crystal; space group; case; experiment; method; remark; result
ordered NiSi₀.₇₅Ge₀.₂₅; Pm, monoclinic; -2.25% biaxial strain in the (010) plane, other dimensions held; -; RPBE; -; N(E) within ~0.2 eV of EF 0.269 states/eV per atom
Li₂TaPO₆; R3, rhombohedral; -; -; PBE; -; "calculated density 5.876 g/cc; average nearest-neighbor distance 1.804 Å; a 4.954 Å; length of lattice vector c 12.84 Å; mean distance d_avg of the 6 nearest atoms from the P site 1.723 Å"
ordered Zr₀.₅Ti₀.₅O₂; Pc, monoclinic; +3.6% shear strain between [001] and [010]; -; PBEsol; -; "strain energy 3.477 meV/atom; τ_shear 2.835 GPa"
B₄N₃P; Amm2, orthorhombic; -; -; r²SCAN; without LO-TO splitting; highest Γ-point phonon frequency 1123 1/cm
Mo4Se3S5; Cm; -; -; PET-OMat-S+D3(BJ) (machine-learned potential); -; average volume per atom 18 Å³ per atom
ZrPtS₄; P2/m, monoclinic; -; -; rVV10; -; ΔEf -1.0 eV per atom
beta-tin(II) selenide; -; +2% biaxial strain in the (010) plane; -; LDA; -; min. optical phonon freq. at Γ (imag. as negative) -52.00 1/cm
C40 tantalum disilicide; -; -3% uniaxial strain along [1-100]; unstrained TaSi2 (P6422): band gap 0 eV (a metal, no gap); PBE; -; computed bandgap 0.0 eV